| Compound | Symmetry | System | Theory | Linear-response Néel temperature TN [K] | observed |
|---|---|---|---|---|---|
| tetragonal Rb2BeCo2Se4 | P4_2/nnm | transition: Néel | r2SCAN linear response, Monte Carlo | 219 | - |
| LaAc3Fe4O12 | Pm | - | r2SCAN linear response, Monte Carlo | 695 | - |
| tetragonal Ba2AgFeO4 | P4/mmm | - | r2SCAN linear response, Monte Carlo | 461 | - |
| rhombohedral BiCuO3 | R3c | - | r2SCAN linear response, Monte Carlo | 596 | - |
| trigonal NiAs2O6 | P-31m | - | r2SCAN linear response, Monte Carlo | 31 | Néel temperature = 30 K |
| PbOs2O6 | P-31m | - | r2SCAN linear response, Monte Carlo | 409 | - |